DFT results

We ran MS2 on cristobalite-type BPO₄ (at 8 gigapascals) and found that its V/N is 9 A^3/atom. In the lab, BPO4 (I-4) at ambient pressure shows a volume of 10.38 Å³/atom (diffraction).
We ran DFT-PBEsol on Ag₂Ga₂Se₃Te (space group C2) and found that its V/N is 26 A^3/atom.
We ran HISS on BaMn2Bi2 (space group I4/mmm) (at 1 GPa) and found that its V/N is 30 A^3/atom.
When AgAuAl₂Se₄ (space group I4̄) is calculated with DFT-PBEsol, the V/N is 24 A^3/atom.